First-principles data

We ran DFT-PBEsol on Al1 Cd1 La2 (space group P4/mmm) and found that its density of states within about 0.2 eV of the Fermi energy is 0.837 states/eV per atom, its mean magnitude of the group velocity on the Fermi surface is 3.128 10⁵ m/s, its G_VRH is 22.10 GPa, its Hill-averaged Young's modulus is 57.81 GPa, its C11 is 62.03 GPa and its C12 is 37.65 GPa.

When Mg2Y2LuIn (space group P-3m1) (+0.75% biaxial strain in the (0001) plane) is calculated with DFT-HSE06, the density of states within about 0.2 eV of the Fermi energy is 0.567 states/eV per atom, the strain-induced change in total energy is 1.309 meV per atom and the average in-plane stress (σ_xx + σ_yy)/2 (tensile > 0) is 1.017 GPa.

When rhombohedral lanthanum iron oxide (space group R-3c) is calculated with BEEF-vdW, the density of states within about 0.2 eV of the Fermi energy is 0.602 states/eV per atom, the spin polarisation of the electronic states near the Fermi level is -50.25 % and the max. atomic spin moment m_s is 3.028 μ_B. As measured, LaFeO3 (orthorhombic perovskite, Pnma) has an ordered moment of 4.6 μB (for Fe).

When ordered ZnGa0.5Al0.5 (space group C2/m) (at 12 GPa) is calculated with HISS, the density of states within about 0.2 eV of the Fermi energy is 0.242 states/eV per atom and the mean magnitude of the group velocity on the Fermi surface is 15.91 10⁵ m/s.

We ran DFT-PBEsol on Al2 Co1 Cu1 (space group Cmme) (in the IrCuAl2 lattice) and found that its density of states within about 0.2 eV of the Fermi energy is 0.126 states/eV per atom.

We ran DFT-HSE06 on Cd1 In1 Rh2 (space group Fm-3m) and found that its density of states within about 0.2 eV of the Fermi energy is 0.295 states/eV per atom and its mean magnitude of the group velocity on the Fermi surface is 7.463 10⁵ m/s.

We ran DFT-r2SCAN on Rh2 Sc1 Si2 (space group I4/mmm) (in the ScCu2Si2 lattice) and found that its density of states within about 0.2 eV of the Fermi energy is 0.371 states/eV per atom, its orientationally averaged unscreened plasma frequency is 4.847 eV, its ab-plane unscreened plasma frequency is 4.072 eV, its ħω_p,c is 6.108 eV, its directionally averaged resistivity–mean free path product is 13.80 10⁻¹⁶ Ω m² and its basal-plane resistivity scaling figure of merit (ρ_0λ) is 18.29 10⁻¹⁶ Ω m².

When Al1 Ta2 Zn1 (space group Amm2) ((001) in-plane biaxial strain of +3%) is calculated with DFT-HSE06, the density of states within about 0.2 eV of the Fermi energy is 0.336 states/eV per atom, the mean magnitude of the group velocity on the Fermi surface is 4.844 10⁵ m/s, the strain-induced change in total energy is 29.95 meV per atom and the average in-plane stress (σ_xx + σ_yy)/2 (tensile > 0) is 9.502 GPa.

When TaNb2Co2Mo (space group Cmmm) is calculated with PBEsol+SOC, the density of states within about 0.2 eV of the Fermi energy is 0.926 states/eV per atom.

We ran r2SCAN-L on Ba1 Lu2 O3 (space group P-3m1) and found that its density of states within about 0.2 eV of the Fermi energy is 0.320 states/eV per atom.

When ordered Ba0.5Ca0.5AgSn (space group Imm2) ((100) in-plane biaxial strain of -2.25%) is calculated with DFT-r2SCAN, the density of states within about 0.2 eV of the Fermi energy is 0.267 states/eV per atom, the strain-induced change in total energy is 7.129 meV per atom and the average in-plane stress (σ_xx + σ_yy)/2 (tensile > 0) is -1.873 GPa.

We ran DFT-PBEsol on As1 Au3 Te4 (space group I-42m) and found that its density of states within about 0.2 eV of the Fermi energy is 0.436 states/eV per atom.

When Au1 Pt1 Ti6 (space group Pm-3) is calculated with DFT-PBEsol, the density of states within about 0.2 eV of the Fermi energy is 1.113 states/eV per atom.

When Ag1 Cu1 Sn4 (space group P4/mmm) is calculated with DFT-PBEsol, the density of states within about 0.2 eV of the Fermi energy is 0.462 states/eV per atom.

When SrEuIr4Ge4 (space group Cmmm) is calculated with r2SCAN+SOC, the density of states within about 0.2 eV of the Fermi energy is 0.563 states/eV per atom, the max. atomic spin moment m_s is 6.411 μ_B and the highest atom-resolved orbital moment m_L in absolute value is 0.276 μ_B.

When Cu1 La2 Li1 Zn4 (space group Amm2) is calculated with vdW-DF-cx, the density of states within about 0.2 eV of the Fermi energy is 0.556 states/eV per atom.

When As1 B4 N2 P1 (space group P3m1) is calculated with TM, the density of states within about 0.2 eV of the Fermi energy is 0.088 states/eV per atom.

When Mn4Co3Ni (space group P4/mmm) is calculated with HISS, the density of states within about 0.2 eV of the Fermi energy is 0.330 states/eV per atom, the spin polarisation of the electronic states near the Fermi level is -23.48 % and the max. atomic spin moment m_s is 4.278 μ_B.

When Ge2 Y1 (space group P6/mmm) (in the YSi2 lattice) is calculated with DFT-PBEsol, the density of states within about 0.2 eV of the Fermi energy is 0.535 states/eV per atom and the mean magnitude of the group velocity on the Fermi surface is 7.113 10⁵ m/s.

We ran DFT (LDA) on LiO8 (space group Cm) (at 6 GPa) and found that its density of states within about 0.2 eV of the Fermi energy is 0.222 states/eV per atom.

When Fe1 Mn5 (space group P-62m) is calculated with DFT-PBEsol, the density of states within about 0.2 eV of the Fermi energy is 1.235 states/eV per atom.

When Cu2 Ni2 Sn1 (space group I4mm) is calculated with DFT-r2SCAN, the density of states within about 0.2 eV of the Fermi energy is 0.562 states/eV per atom.

When double perovskite Ba2ErBiO6 (in the Ba2ErSbO6 lattice) is calculated with DFT-PBEsol, the density of states within about 0.2 eV of the Fermi energy is 0.682 states/eV per atom, the spin polarisation of the electronic states near the Fermi level is -100 % and the max. atomic spin moment m_s is 2.865 μ_B.

We ran DFT-HSE06 on HfNbAg (space group P4/nmm) and found that its density of states within about 0.2 eV of the Fermi energy is 0.662 states/eV per atom.

When Cr6 O1 (space group P-31m) is calculated with r2SCAN+rVV10, the density of states within about 0.2 eV of the Fermi energy is 0.964 states/eV per atom.

We ran PBEsol+SOC on Al2 Co3 Cu1 (space group P4mm) ((001) in-plane biaxial strain of -3%) and found that its density of states within about 0.2 eV of the Fermi energy is 0.765 states/eV per atom, its max. atomic spin moment m_s is 1.307 μ_B and its highest atom-resolved orbital moment m_L in absolute value is 0.048 μ_B.

When Al1 Ti1 W1 (space group Cmcm) (in the VWAl lattice) is calculated with DFT-HSE06, the density of states within about 0.2 eV of the Fermi energy is 0.508 states/eV per atom.

When Hf1 Ta1 Zn1 (space group Ima2) is calculated with DFT-PBEsol, the density of states within about 0.2 eV of the Fermi energy is 0.729 states/eV per atom, the G_VRH is 66.49 GPa, the Hill-averaged Young's modulus is 174.2 GPa, the orientationally averaged unscreened plasma frequency is 3.189 eV, the directionally averaged resistivity–mean free path product is 17.63 10⁻¹⁶ Ω m² and the Poisson's ratio (Voigt–Reuss–Hill average) is 0.310.

When C1 Ga1 La1 Ti2 (space group P4/mmm) is calculated with DFT-PBEsol, the density of states within about 0.2 eV of the Fermi energy is 0.898 states/eV per atom, the spin polarisation of the electronic states near the Fermi level is 10.61 %, the G_VRH is 48.59 GPa, the Hill-averaged Young's modulus is 126.3 GPa, the C11 is 222.2 GPa and the C12 is 92.64 GPa.

When Mg2 Pd3 Y1 (space group P4/mmm) is calculated with DFT-PBEsol, the density of states within about 0.2 eV of the Fermi energy is 0.469 states/eV per atom, the orientationally averaged unscreened plasma frequency is 5.936 eV, the ab-plane unscreened plasma frequency is 5.716 eV, the ħω_p,c is 6.352 eV, the directionally averaged resistivity–mean free path product is 10.45 10⁻¹⁶ Ω m² and the basal-plane resistivity scaling figure of merit (ρ_0λ) is 11.44 10⁻¹⁶ Ω m².

We ran revTPSS on Cu1 La1 Ni4 (space group F-43m) and found that its density of states within about 0.2 eV of the Fermi energy is 1.073 states/eV per atom.

When Cu2 O2 Pb1 Se2 Sr1 (space group P3m1) (in the SrPbCu2O2S2 lattice) is calculated with r2SCAN+rVV10, the density of states within about 0.2 eV of the Fermi energy is 0.690 states/eV per atom.